r²SCAN predicts that neutral Y_In in YZnIn2 (P4/mmm) (32-atom cell) has a density of electronic states g(E) within roughly 0.4 eV on either side of the Fermi level of 0.402 states/eV per atom.

r²SCAN predicts that Sn_Al in Ag7Al (Fm-3m) (1 in 4) has a density of electronic states g(E) within roughly 0.4 eV on either side of the Fermi level of 0.232 states/eV per atom.

LDA gives S_C in cubic Ti2C (25% S) a density of electronic states g(E) within roughly 0.4 eV on either side of the Fermi level of 0.853 states/eV per atom.

r²SCAN predicts that In6N3PAs2 (P31m) has a density of electronic states g(E) within roughly 0.4 eV on either side of the Fermi level of 0.130 states/eV per atom.

HSEsol gives Ag substituting for Cu (site 1 of 5) in AuCu5Sn3Bi3 (P3m1) (1 in 15) a density of electronic states g(E) within roughly 0.4 eV on either side of the Fermi level of 0.341 states/eV per atom.

GGA-PBEsol predicts that a vanadium-on-Cr substitution in MoCr2 (Fd-3m) (1 in 16) has a density of electronic states g(E) within roughly 0.4 eV on either side of the Fermi level of 1.325 states/eV per atom.

HISS predicts that Al_Ge (site 4 of 8) in SnGe8C (Cm) (1 in 24) has a density of electronic states g(E) within roughly 0.4 eV on either side of the Fermi level of 0.082 states/eV per atom.

MS0 gives Ni substituting for Co in Fe2Co (P-6m2) (12.5% Ni) (remark: doubtful: the cells may be in different spin or electronic states, so their differences needn't come from the stated change) a density of electronic states g(E) within roughly 0.4 eV on either side of the Fermi level of 1.048 states/eV per atom and a cell spin magnetic moment of 52.28 μB.

r2SCAN+rVV10 gives AlB2-type CrB2 (P6/mmm) a density of electronic states g(E) within roughly 0.4 eV on either side of the Fermi level of 0.397 states/eV per atom, a spin polarisation near the Fermi level of 63.03 % and a maximum atom-resolved spin moment of 2.138 μB. Experimentally, CrB2 (P6/mmm) has an ordered moment of 0.5 μB (for Cr, in a cycloidal order, by neutron scattering, on a very thin sample).

r2SCAN+SOC gives As_Se (site 3 of 3) in Nb2W2S5Se3 (P1) (1 in 6) a density of electronic states g(E) within roughly 0.4 eV on either side of the Fermi level of 0.501 states/eV per atom.

GGA-PBEsol gives a neutral Yb vacancy in YbPd2Si2 (I4/mmm) (25-atom cell) a density of electronic states g(E) within roughly 0.4 eV on either side of the Fermi level of 0.518 states/eV per atom.

HSE predicts that neutral Va_Mo (site 1 of 3) in Mo7RuN8 (P3m1) (32-atom cell) has a density of electronic states g(E) within roughly 0.4 eV on either side of the Fermi level of 0.268 states/eV per atom.

OFR2 gives VSb3Rh12 (Im-3m) a density of electronic states g(E) within roughly 0.4 eV on either side of the Fermi level of 0.677 states/eV per atom.

LDA predicts that Sc2AsSb (R-3m) has a density of electronic states g(E) within roughly 0.4 eV on either side of the Fermi level of 0.222 states/eV per atom.

GGA-PBEsol gives ilmenite-type CoMnO3 a density of electronic states g(E) within roughly 0.4 eV on either side of the Fermi level of 0.498 states/eV per atom and a maximum atom-resolved spin moment of 2.346 μB.

LDA predicts that TaNbNi2Al4 (Cm) has a density of electronic states g(E) within roughly 0.4 eV on either side of the Fermi level of 0.748 states/eV per atom.